Simulation summary

HSE06@PBE run on Tl2Ga2SeTe3 in Fmm2 finished: calculated bandgap = 0.91 eV
WC run on TiCl3, ultrathin sheet finished: calculated bandgap = 0.00 eV
PBE0@PBE run on orthorhombic ZnGaAlO4 in Imma finished: calculated bandgap = 5.81 eV
PBE run on PbCaTi2O6 in P4/mmm, at 1.5 GPa finished: calculated bandgap = 1.92 eV
PBE run on monoclinic GeSiCSn in Cm, biaxial ε∥ = +1.5%, (001) plane finished: calculated bandgap = 0.00 eV
PBE run on trigonal Se in P3_221, biaxial ε∥ = +2%, (11-20) plane finished: calculated bandgap = 0.33 eV; vs experiment: unstrained Se (P3121): band gap = 1.89 eV (300 K)
optB88-vdW run on cubic MoRu2Al in Fm-3m finished: calculated bandgap = 0.00 eV
HSE06+D3(BJ) run on tetragonal AgAu2N in P4/mmm finished: calculated bandgap = 0.63 eV
HSE06@PBE run on triclinic ordered Na3.5Li0.5B2O5 in P1, biaxial ε∥ = -1%, (001) plane finished: calculated bandgap = 5.41 eV
HSE06@PBE run on monoclinic ordered Mg0.25Cd0.25Zn0.5O in Pm, +2% [001] uniaxial strain, lateral dimensions fixed finished: calculated bandgap = 2.35 eV
HSEsol run on monoclinic TaVO5 in Pm, P = 20 GPa finished: calculated bandgap = 2.42 eV
PBEsol run on monoclinic ordered In0.5Ga1.5O3 in Cm finished: calculated bandgap = 1.65 eV; vs experiment: In0.5Ga1.5O3 (alloy, monoclinic beta-Ga2O3 type (dominant), C2/m): band gap = 4.55 eV (film)
PBEsol run on monoclinic TiMo5 in P2/m finished: calculated bandgap = 0.00 eV
GW (G0W0 from LDA) run on ScInGaN3 in P3m1, -2.4% biaxial strain in the (10-10) plane finished: calculated bandgap = 2.81 eV
HSE06@PBE run on monoclinic In3Ga2AlP6 in Cm, +2.25% (001) biaxial strain, out-of-plane dimension fixed finished: calculated bandgap = 1.67 eV
rSCAN run on GeSiO4 in I-4, -1% biaxial strain in the (001) plane finished: calculated bandgap = 5.23 eV